Simulation summary

1. Ac2 Ca3 O14 Sb3 (C2/m): hybrid DFT (HSE06) sizes of the largest moments within atomic spheres (O) 0.33 μB
2. C2 La1 Mn1 Ni1 (I-4m2): DFT (r2SCAN) mean Bader basin volume (La) 19.8 Å³, mean Bader basin volume (Mn) 9.0 Å³, mean Bader basin volume (Ni) 9.6 Å³, mean Bader basin volume (C) 11.8 Å³
3. Hf5Ti (P-62m): DFT (r2SCAN) shear modulus 58.0 GPa, Young's modulus 148 GPa, Poisson ratio 0.28, density 12.1 g/cm³, hydrostatic bulk modulus 110 GPa, universal anisotropy index 0.01
4. O4 Se1 Te1 (Pmmn): r²SCAN+rVV10 gap slope with pressure -176 meV/GPa, computed gap slope with log volume 6.72 eV, computed least direct gap slope with log volume 2.56 eV, hydrostatic bulk modulus 38.1 GPa
5. Au1 I3 P1 (P-1): r²SCAN+rVV10 energy above hull 42 meV/atom, cohesive energy 2.39 eV/atom, density 6.05 g/cm³, formation energy with spin-orbit coupling -0.043 eV/atom
6. As2 Ga1 Ni7 (I4/mmm): DFT (r2SCAN) nearest neighbours (Ni–As) 2.33 Å, nearest neighbours (Ni–Ga) 2.50 Å, nearest neighbours (Ni–Ni) 2.50 Å
7. Mg1 Rh2 Zr2 (P4/mbm): DFT (r2SCAN) states at the Fermi level 0.82 per eV per atom
8. Ba1 Cu1 Ga1 Pt1 (R3m): DFT (r2SCAN) interband ε2 (0.5 eV) 38, interband ε2 (0.75 eV) 25, interband ε2 (1 eV) 21, interband ε2 (1.25 eV) 18, interband ε2 (1.5 eV) 12, interband ε2 (2 eV) 8.2
9. Ba1 K2 O7 Pu2 (I4/mmm): r²SCAN+U mean Bader basin volume (K) 20.8 Å³, mean Bader basin volume (Ba) 22.9 Å³, mean Bader basin volume (Pu) 14.6 Å³, mean Bader basin volume (O) 16.0 Å³
10. Cu1 O7 S2 (P-1): r²SCAN+U volume 13.6 Å³ per atom
11. C9H14N2O2S (P-1): r²SCAN+rVV10 hole mass (at 5° from b) 3.8 m_e, hole mass (at 15° from [101]) 8.2 m_e, hole mass (at 22° from the normal to the bc plane) 13 m_e
12. Ba1 Bi2 F12 (P-1): r²SCAN+rVV10 electrons per atom (filled shells, F 2p) 5.6, band centre from the valence band top (filled shells, F 2p) -1.16 eV
13. MnSnO(PO4) (P-1): r²SCAN+U nearest neighbours (P–O) 1.51 Å, nearest neighbours (Sn–O) 2.06 Å, nearest neighbours (Mn–O) 2.10 Å
14. Cr3 Pb1 S5 (C2/m): DFT (r2SCAN) states at the Fermi level 0.23 per eV per atom
15. Mo2 O16 P4 Sr1 (P21/c): r²SCAN+U electron density of states mass 25 m_e, effective density of conduction states at 300 K 3.2e+21 per cm³, distance to the next conduction band of its spin 0.00 eV, hole density of states mass 24 m_e, effective density of valence states at 300 K 3e+21 per cm³, distance to the next valence band of its spin 0.00 eV
16. Sc4RhZn2Ga (R-3m): DFT (r2SCAN) permittivity at 633 nm (ε1) 0.80, permittivity at 633 nm (ε2) 15
17. Li4Cr2(HPO4)3(PO4) (P1): r²SCAN+U magnetisation 0.28 T
18. Ca2 Ga6 Pd1 (C2/m): DFT (r2SCAN) unscreened plasma energy of free electrons 4.83 eV, least unscreened plasma energy over polarisations 4.53 eV, lowest plasmon 13.41 eV, plasmonic quality −ε1/ε2 at 633 nm 0.29, sunlight absorbed by an opaque piece 34 %, daylight through a 10 nm film 18 %
19. Ga1 P1 Si1 Sr2 (P21/m): r²SCAN+rVV10 mean Bader basin volume (Sr) 20.9 Å³, mean Bader basin volume (Ga) 23.0 Å³, mean Bader basin volume (Si) 40.1 Å³, mean Bader basin volume (P) 34.0 Å³
20. hafnium(IV) nitride (R-3m): hybrid DFT (HSE06) computed least direct gap 2.58 eV, computed band gap with spin-orbit coupling 2.00 eV, computed least direct gap with spin-orbit coupling 2.47 eV [measured: Hf3N4 (I-43d): band gap 1.8 eV (at an unstated temperature, by x-ray absorption and emission); Hf3N4 (cubic (c-Hf3N4), I-43d): band gap 1.8 eV]
21. Cs2 Mg1 Se8 Sn3 (P212121): r²SCAN+rVV10 nearest neighbours (Sn–Se) 2.48 Å, nearest neighbours (Mg–Se) 2.56 Å, nearest neighbours (Cs–Se) 3.67 Å
22. CaCr2Al10 (P4/nmm): DFT (r2SCAN) states at the Fermi level 0.39 per eV per atom
23. Cd3 Li1 P1 S6 (Cc): DFT (r2SCAN) mean Bader charge (Li) 0.90 e, mean Bader charge (Cd) 0.96 e, mean Bader charge (P) 1.57 e, mean Bader charge (S) -0.89 e
24. Al1 Hf4 Pt1 (I422): DFT (r2SCAN) shear modulus 28.6 GPa, Young's modulus 80.3 GPa, Poisson ratio 0.40, density 13.1 g/cm³, hydrostatic bulk modulus 138 GPa, universal anisotropy index 1.7